| formula | symmetry | system | theory | remark | result | expt. |
|---|---|---|---|---|---|---|
| α-PbO | P4/nmm | +4.5% shear strain between [100] and [001] | r²SCAN+rVV10 | - | theoretical electronic band gap 1.49 eV | unstrained PbO (tetragonal, P4/nmm): band gap = 1.9 eV (indirect) |
| Pt8Al | I4/mmm | -3% uniaxial strain along [001], other dimensions held | MEAM (force field) | - | strain energy 15.65 meV/atom; uniaxial stress (tension positive) -11.66 GPa | - |
| Ag2IrBr6 | R-3 | - | r²SCAN+D3(BJ) | - | volume per atom 26.1 Å3/atom | - |
| hafnium molybdenum titanium oxide (Hf2MoTiO8) | No. 21 | - | optPBE-vdW | - | density of states N(E) averaged over approximately E_F ± 0.4 eV 0.290 states/eV per atom; spin polarization P close to the Fermi level 76.17 %; largest on-site spin moment 1.410 Bohr magnetons | - |
| BaSn2 | P6/mmm | - | HSE06 hybrid DFT | doubtful: it includes the strain energy of another functional's geometry | ΔH_f -0.53 eV atom⁻¹ | - |
| platinum copper germanide (Pt3CuGe6) | No. 166 | uniaxial strain ∥ [0001]: +3% | MACE-MPA-0 (machine-learned potential) | - | volume per atom 18.1 Å3/atom | - |
| Ca-Co-Ni-Sn compound CaCoNiSn2 | No. 119 | - | PET-OMat-S (machine-learned potential) | - | ΔH_f -0.25 eV atom⁻¹ | - |
| MgLa2ZrO6 | R-3 | - | DFT (PBEsol) | - | volume per atom 13.0 Å3/atom | - |
| La-Y-Rh-In compound LaYRh2In4 | No. 12 | external pressure of 1.5 GPa | SCAN | - | density of states N(E) averaged over approximately E_F ± 0.4 eV 0.459 states/eV per atom | - |
| rock-salt ZnO | Fm-3m | +0.75% uniaxial strain along [001] | mBJ | - | theoretical minimum direct band gap 4.335 eV | unstrained ZnO (P63mc): band gap = 3.2 eV (300 K) |
| Bi2Se2Te | R3m | - | r²SCAN+D3(BJ) | - | volume per atom 30.8 Å3/atom | Bi2Se2Te (R-3m): volume = 29.43 Å³/atom (diffraction) |
| GeSiO4 | No. 43 | uniaxial strain ∥ [001]: +1.5% | HSE06 hybrid DFT | - | theoretical minimum direct band gap 6.393 eV | - |